Simulation summary

Crystal; Symmetry; Case; Method; Remark; Result; measured
MgZn₄S₄Te; P1; -; LDA; -; mean electron mass 0.15 electron masses; -
CuInSe2; P-4m2; +3% biaxial strain in the (001) plane; GGA-PBEsol; -; "lowest optical phonon at the zone centre (negative if imaginary) 50.04 cm⁻¹; mean lattice thermal conductivity at 300 K 7.565 W/(m K); lattice thermal conductivity across the c axis at 300 K 8.178 W/(m K); lattice thermal conductivity along the c axis at 300 K 6.341 W/(m K); mean lattice thermal conductivity at 300 K with a single isotope of each element 7.625 W/(m K)"; "unstrained CuInSe2 (I-42d): thermal conductivity 3.7 W/(m K) (298 K), thermal conductivity 0.086 W/(cm K) (273 K); unstrained CuInSe2 (chalcopyrite, I-42d): thermal conductivity 3.7 W/(m K) (300 K)"
TaNb2HfC4; P3m1; -; WC; doubtful: it includes the strain energy of another functional's geometry; energy of formation -0.19 eV per atom; -
BaMnWO₆; P312; -; PBEsol+U; -; calculated band gap 2.17 eV; -
InAlAsBi; P222₁; -; r²SCAN; -; lowest optical phonon at the zone centre (negative if imaginary) 33.87 cm⁻¹; -
PdNiAs; P-62m; -; r²SCAN; -; energy of formation -0.32 eV per atom; -
La₄N₃; Pm-3m; -; PET-MAD-S 1.6 (machine-learned potential); -; volume 20.7 Å³ per atom; -
MnGe4SSe4; R3m; -; HSE; not the ground state; mean electron mass 0.36 electron masses; -
Ti₂TaCd; Fm-3m; -; GGA-PBEsol; -; "lowest optical phonon at the zone centre (negative if imaginary) 143.3 cm⁻¹; electrons' mean free path at 300 K 2.546 nm"; -
Ag2IrCuAl2; F222; on the lattice of Ru2IrCuAl2; GGA-PBEsol; -; "density of states within about 0.2 eV of the Fermi level 0.301 states/eV per atom; Drude plasma energy (mean over directions) 5.783 eV; resistivity times mean free path, ρλ (mean over directions) 11.91 10⁻¹⁶ Ω m²"; -
Li₂Al₂SSe₃; C2; -; r2SCAN+D3(BJ)-ATM; -; hole mass (harmonic mean over directions) 0.665 m_e; -
YBS₃; C2/m; (001) plane strained biaxially by +1.5%; r2SCAN+D3(BJ)-ATM; -; volume 18.2 Å³ per atom; -
B8 BaO; -; under uniaxial strain of -2.4% in the [1-100] direction; PET-OMat-S (machine-learned potential); without LO-TO splitting; top optical phonon 414 cm⁻¹; unstrained BaO (Fm-3m): highest zone-centre phonon 146 cm⁻¹ (infrared TO mode)
Mn₂GaSi; Cmmm; -; GGA-PBEsol; -; net moment 0.97 μB per atom; -
wurtzite SiC; -; -4.5% [0001] uniaxial strain, lateral dimensions fixed; mBEEF; -; "energy relative to the unstrained cell 39.72 meV/atom; uniaxial stress, positive in tension -27.99 GPa"; -
Mn₃Ni₂; P4/mmm; -; LDA; doubtful; net moment 1.76 μB per atom; -
gamma-TiAl; P4/mmm; -; EAM (force field); -; volume 16.7 Å³ per atom; -
tilasite (CaMgAsO₄F); -; -; HSE; -; calculated band gap 6.33 eV; -
Hg2Mg4SeTe5; P3m1; +1.6% uniaxial strain along [11-20], other dimensions held; GGA-PBEsol; without LO-TO splitting; top optical phonon 288 cm⁻¹; -
MoOBr₂I₂; C2/m; ε_biax = +1.5% in the (001) plane, all other strains zero; r2SCAN+rVV10; without LO-TO splitting; top optical phonon 426 cm⁻¹; -
CsRbAgSb; Ama2; (001) plane strained biaxially by -1.5%; evGW@r2SCAN; -; calculated band gap 2.36 eV; -
Heusler HfPd₂Sn; -; (001) plane strained biaxially by +1.6%; BEEF-vdW; -; "density of states within about 0.2 eV of the Fermi level 0.403 states/eV per atom; mean Fermi velocity 5.039 10⁵ m/s; energy relative to the unstrained cell -0.791 meV/atom; mean in-plane stress, positive in tension -0.168 GPa"; -
HfMo₂O₈; P-3m1; -; vdW-DF2; doubtful: the cell is unstable against strain in DFT; "shear modulus (Hill average) 17.40 GPa; Young's modulus (Hill average) 44.32 GPa; elastic constant C11 111.4 GPa; elastic constant C12 55.31 GPa; elastic constant C13 20.41 GPa; elastic constant C33 17.37 GPa"; -
LaZrZn2Sb2; P-3m1; -; HSE; -; energy of formation -0.50 eV per atom; -
Al₅P₃As₂; R3m; -; MN15-L; -; calculated band gap 1.74 eV; -
Mn₂CdHgS₃Se; Pm; -; r²SCAN; not the ground state; lowest optical phonon at the zone centre (negative if imaginary) 26.05 cm⁻¹; -
NaLuS2; R-3m; +1.5% biaxial strain in the (0001) plane; AM05; -; volume 21.9 Å³ per atom; unstrained NaLuS2 (R-3m): volume 21.49 Å³/atom (293 K, diffraction)
Sc₂ZnGeO₆; R3; -; SevenNet-0 (machine-learned potential); -; volume 11.2 Å³ per atom; -
SrCO₃; R3m; (11-20) plane strained biaxially by -0.75%; DD-r2SCANH; -; calculated band gap 8.29 eV; -
InGa₃N₄; R3m; applied [1-100]–[11-20] shear of +0.75%; HSE; -; "mean distance to the nearest neighbour 1.959 Å; shortest distance from In to its first shell of neighbours 2.077 Å; longest distance from In to its first shell of neighbours 2.162 Å"; -
Cd₄ZnS₂Te₃; R3m; -; GGA-PBEsol; -; volume 28.9 Å³ per atom; -
FeO; Cmcm; -; r²SCAN; doubtful: the run may have ended in a false, metastable or unconverged electronic or spin state; density of states within about 0.4 eV of the Fermi level 0.642 states/eV per atom; -